Relaxed structures from a DFT study of interstitial C in GeSi (F-43m); ordered model

They can include metastable forms, forms that only their symmetry keeps from distorting, and reference structures, such as a clean host or a free molecule. Many lattices were held, and may come from another functional.

A supercell with the defect (1 C, 32 Ge and 32 Si atoms, charge +1, net moment 1 μB), relaxed in r2SCAN:
65
Lattice="0 11.1066 0 -11.1066 0 0 0 0 11.1066" pbc="T T T"
Ge -5.549 0.013 0.006
Ge -8.328 2.762 0.002
Ge -5.525 5.521 0.005
Ge -8.29 8.3 0.04
Ge -2.792 8.341 0.017
Ge -11.062 11.024 0.049
Ge -0.022 5.653 0.076
Si -4.111 1.405 1.336
Si -9.725 1.387 1.392
Si -1.374 4.142 1.359
Si -6.936 4.153 1.394
Si -4.167 6.931 1.391
Si -6.927 9.733 1.403
Si -1.4 9.711 1.411
Si -9.693 6.96 1.451
Ge -2.78 5.521 2.749
Ge -8.324 0.013 2.781
Ge -2.782 0.013 2.773
Ge -5.553 2.761 2.778
Ge 0 2.777 2.777
Ge -8.326 5.521 2.806
Ge -5.553 8.324 2.777
Ge 0.001 8.347 2.778
Si -1.413 6.96 4.104
Si -9.705 9.711 4.144
Si -6.994 1.405 4.219
Si -1.381 1.387 4.162
Si -9.732 4.142 4.196
Si -4.169 4.153 4.161
Si -6.939 6.931 4.164
Si -4.179 9.733 4.151
Ge -5.557 0.013 5.549
Ge -11.083 5.653 5.479
Ge -8.313 8.341 5.538
Ge -2.815 8.301 5.515
Ge -0.043 11.024 5.506
Ge -2.777 2.762 5.553
Ge -5.581 5.521 5.55
Ge -8.468 2.732 5.692
Si -1.529 4.402 6.801
Si -4.168 1.387 6.949
Si -9.71 6.983 6.935
Si -4.226 6.96 6.917
Si -6.919 9.711 6.93
Si -1.423 9.656 6.907
Si -6.971 4.142 6.956
Si -9.858 1.15 7.083
C 0.001 1.668 8.331
Ge -5.553 2.777 8.331
Ge 0.001 3.549 8.331
Ge -8.255 5.653 8.308
Ge -5.552 8.347 8.331
Ge 0.001 8.34 8.331
Ge -2.824 11.024 8.287
Ge -2.851 5.653 8.354
Ge -8.282 11.024 8.375
Si -1.248 1.149 9.579
Si -6.938 1.387 9.712
Si -4.135 4.142 9.705
Si -6.879 6.96 9.744
Si -1.396 6.983 9.727
Si -4.186 9.711 9.731
Si -9.682 9.656 9.755
Si -9.576 4.402 9.861
Ge -2.638 2.732 10.969

A supercell with the defect (1 C, 108 Ge and 108 Si atoms, charge +1, net moment 1 μB), relaxed in r2SCAN:
217
Lattice="0 16.6599 0 -16.6599 0 0 0 0 16.6599" pbc="T T T"
Ge -11.108 0 0.004
Ge -8.326 2.775 0
Ge -11.098 5.554 0.004
Ge -8.318 8.316 0.003
Ge -13.868 8.36 0.015
Ge -2.792 8.358 0.016
Ge -11.082 11.101 0.011
Ge -5.564 11.112 0.005
Ge 0.001 11.108 0.01
Ge -13.856 13.833 0.027
Ge -8.324 13.896 0.003
Ge -2.782 13.866 0.005
Ge -0.019 5.673 0.078
Ge -16.619 16.56 0.05
Si -4.083 1.396 1.306
Si -15.282 1.38 1.388
Si -9.717 1.389 1.39
Si -12.496 4.165 1.388
Si -6.929 4.158 1.383
Si -1.368 4.153 1.359
Si -9.709 6.934 1.397
Si -4.163 6.937 1.387
Si -15.248 7.005 1.443
Si -12.476 9.728 1.408
Si -6.942 9.713 1.391
Si -1.391 9.73 1.403
Si -15.265 12.473 1.411
Si -9.708 12.503 1.394
Si -4.173 12.49 1.396
Si -1.395 15.229 1.418
Si -12.491 15.265 1.393
Si -6.933 15.282 1.391
Ge -5.507 2.765 2.731
Ge -13.878 0 2.774
Ge -8.326 0.003 2.777
Ge -2.768 0.003 2.764
Ge -16.656 2.778 2.774
Ge -11.105 2.777 2.777
Ge -8.319 5.544 2.778
Ge -2.77 5.538 2.756
Ge -13.879 5.554 2.784
Ge -11.098 8.323 2.785
Ge -5.553 8.325 2.776
Ge -0.005 8.361 2.809
Ge -13.872 11.101 2.8
Ge -8.327 11.106 2.778
Ge -2.782 11.112 2.787
Ge -16.65 13.864 2.795
Ge -11.098 13.887 2.784
Ge -5.554 13.887 2.778
Si -6.923 1.392 4.146
Si -12.494 1.389 4.167
Si -1.388 1.388 4.161
Si -15.269 4.162 4.167
Si -9.716 4.162 4.168
Si -4.159 4.158 4.152
Si -12.487 6.934 4.174
Si -6.942 6.939 4.165
Si -1.387 6.928 4.157
Si -15.264 9.723 4.192
Si -9.716 9.718 4.168
Si -4.168 9.713 4.165
Si -12.49 12.503 4.176
Si -6.942 12.495 4.165
Si -1.392 12.494 4.175
Si -15.271 15.275 4.167
Si -9.713 15.276 4.171
Si -4.167 15.282 4.156
Ge -5.554 0.003 5.55
Ge -2.777 2.775 5.55
Ge -5.554 5.544 5.543
Ge -2.78 8.316 5.541
Ge -2.78 13.896 5.548
Ge -11.106 0.003 5.556
Ge 0 0.004 5.553
Ge -13.883 2.775 5.556
Ge -8.33 2.771 5.553
Ge -11.105 5.544 5.563
Ge 0 5.549 5.553
Ge -13.879 8.316 5.564
Ge -8.33 8.328 5.553
Ge -11.105 11.106 5.556
Ge -5.555 11.106 5.55
Ge 0 11.115 5.553
Ge -13.879 13.896 5.558
Ge -8.33 13.882 5.553
Si -15.273 1.388 6.946
Si -4.166 1.389 6.941
Si -6.944 4.162 6.939
Si -1.391 4.162 6.94
Si -9.719 6.939 6.942
Si -4.173 6.934 6.933
Si -12.493 9.713 6.942
Si -6.945 9.718 6.939
Si -1.396 9.723 6.915
Si -15.269 12.494 6.932
Si -9.719 12.495 6.942
Si -4.171 12.503 6.931
Si -6.947 15.276 6.937
Si -1.39 15.275 6.94
Si -9.738 1.392 6.961
Si -12.501 4.158 6.955
Si -15.274 6.928 6.951
Si -12.493 15.282 6.951
Ge -13.891 0.003 8.342
Ge -8.333 0.003 8.329
Ge -2.781 0 8.332
Ge -5.554 2.777 8.328
Ge -0.003 2.778 8.332
Ge -8.34 5.544 8.328
Ge -2.78 5.554 8.322
Ge -11.106 8.325 8.33
Ge -5.562 8.323 8.321
Ge -16.654 8.361 8.297
Ge -13.877 11.112 8.319
Ge -8.332 11.106 8.328
Ge -2.787 11.101 8.306
Ge -11.105 13.887 8.328
Ge -5.561 13.887 8.322
Ge -0.009 13.864 8.311
Ge -11.152 2.765 8.375
Ge -13.89 5.538 8.35
Si -6.943 1.389 9.718
Si -1.379 1.38 9.719
Si -15.293 4.153 9.748
Si -9.731 4.158 9.725
Si -4.165 4.165 9.719
Si -12.497 6.937 9.72
Si -6.951 6.934 9.711
Si -1.412 7.005 9.664
Si -15.27 9.73 9.705
Si -9.719 9.713 9.716
Si -4.184 9.728 9.7
Si -12.487 12.49 9.711
Si -6.953 12.503 9.713
Si -1.396 12.473 9.696
Si -15.265 15.229 9.69
Si -9.728 15.282 9.717
Si -4.169 15.265 9.714
Si -12.577 1.396 9.801
Ge -16.64 5.673 11.028
Ge -11.119 0.003 11.114
Ge -5.551 0 11.102
Ge -8.333 2.775 11.106
Ge -2.774 2.763 11.109
Ge -11.127 5.538 11.113
Ge -5.561 5.554 11.102
Ge -8.341 8.316 11.103
Ge -13.867 8.358 11.09
Ge -2.791 8.36 11.091
Ge -11.096 11.112 11.1
Ge -5.577 11.101 11.095
Ge 0 11.108 11.096
Ge -2.804 13.833 11.079
Ge -13.877 13.866 11.101
Ge -8.335 13.896 11.103
Ge -0.04 16.56 11.056
Ge -14.037 2.742 11.261
Si -1.53 4.414 12.354
Si -9.723 1.388 12.496
Si -4.165 1.38 12.505
Si -12.525 4.153 12.516
Si -6.944 4.162 12.493
Si -9.727 6.928 12.497
Si -15.266 7 12.489
Si -4.22 7.005 12.472
Si -12.481 9.73 12.493
Si -6.969 9.723 12.488
Si -1.397 9.734 12.486
Si -15.268 12.483 12.491
Si -9.709 12.494 12.492
Si -4.188 12.473 12.488
Si -12.466 15.229 12.489
Si -1.417 15.194 12.467
Si -6.944 15.275 12.494
Si -15.414 1.143 12.637
Ge -2.827 16.56 13.842
Ge -8.33 0.004 13.883
C 0 1.67 13.883
Ge -11.108 2.778 13.886
Ge -5.551 2.778 13.879
Ge 0 3.551 13.883
Ge -8.33 5.549 13.883
Ge -13.805 5.673 13.863
Ge -2.855 5.673 13.902
Ge -11.073 8.361 13.878
Ge -5.586 8.361 13.888
Ge 0 8.367 13.883
Ge -13.873 11.108 13.883
Ge -8.33 11.115 13.883
Ge -2.787 11.108 13.882
Ge -11.087 13.864 13.892
Ge -5.572 13.864 13.874
Ge 0 13.859 13.883
Ge -13.832 16.56 13.923
Si -1.246 1.143 15.13
Si -12.496 1.38 15.262
Si -6.938 1.388 15.271
Si -9.717 4.162 15.274
Si -4.136 4.153 15.251
Si -6.933 6.928 15.27
Si -12.441 7.005 15.295
Si -1.395 7 15.278
Si -15.263 9.734 15.281
Si -9.692 9.723 15.28
Si -4.179 9.73 15.274
Si -12.473 12.473 15.279
Si -6.951 12.494 15.275
Si -1.393 12.483 15.276
Si -15.244 15.194 15.3
Si -4.194 15.229 15.278
Si -9.717 15.275 15.273
Si -15.131 4.414 15.413
Ge -2.622 2.742 16.505
Ge -5.54 0.003 16.651
Ge -13.885 2.763 16.657
Ge -5.532 5.538 16.653

A supercell with the defect (1 C, 32 Ge and 32 Si atoms, charge +1, net moment 1 μB), relaxed in PBEsol with r2SCAN's correction to the forces for the k-mesh:
65
Lattice="0 11.1205 0 -11.1205 0 0 0 0 11.1205" pbc="T T T"
Ge -5.555 0.017 0.007
Ge -8.341 2.764 0
Ge -5.531 5.524 0.006
Ge -8.3 8.311 0.041
Ge -2.798 8.348 0.018
Ge -0.026 5.666 0.079
Ge -11.077 11.037 0.054
Si -4.111 1.414 1.331
Si -9.741 1.391 1.396
Si -1.377 4.146 1.359
Si -6.948 4.155 1.396
Si -4.175 6.937 1.395
Si -6.936 9.748 1.406
Si -1.409 9.722 1.415
Si -9.704 6.969 1.457
Ge -8.333 0.017 2.785
Ge -2.787 0.017 2.776
Ge -5.558 2.763 2.779
Ge 0.001 2.785 2.781
Ge -8.335 5.525 2.81
Ge -2.786 5.524 2.751
Ge -5.561 8.335 2.781
Ge -11.119 8.359 2.781
Si -1.418 6.968 4.107
Si -9.716 9.723 4.147
Si -7.009 1.413 4.229
Si -1.382 1.389 4.167
Si -9.744 4.145 4.206
Si -4.175 4.155 4.168
Si -6.948 6.937 4.168
Si -4.186 9.748 4.156
Ge -11.094 5.663 5.484
Ge -2.821 8.311 5.52
Ge -8.322 8.35 5.542
Ge -0.041 11.038 5.509
Ge -5.565 0.017 5.553
Ge -2.779 2.763 5.561
Ge -5.59 5.525 5.556
Ge -8.489 2.727 5.709
Si -1.542 4.415 6.806
Si -9.725 6.994 6.945
Si -4.237 6.969 6.924
Si -6.927 9.723 6.936
Si -1.426 9.672 6.915
Si -4.176 1.391 6.961
Si -6.986 4.145 6.963
Si -9.881 1.154 7.102
C -11.118 1.667 8.339
Ge -5.561 2.785 8.34
Ge -0.003 3.559 8.344
Ge -8.264 5.662 8.314
Ge -5.561 8.359 8.339
Ge 0.001 8.357 8.34
Ge -2.833 11.037 8.297
Ge -2.858 5.666 8.367
Ge -8.289 11.038 8.382
Si -1.238 1.157 9.579
Si -6.947 1.39 9.722
Si -4.139 4.146 9.718
Si -1.397 6.993 9.737
Si -4.195 9.722 9.749
Si -6.886 6.968 9.759
Si -9.695 9.672 9.767
Si -9.586 4.416 9.882
Ge -2.629 2.734 10.969
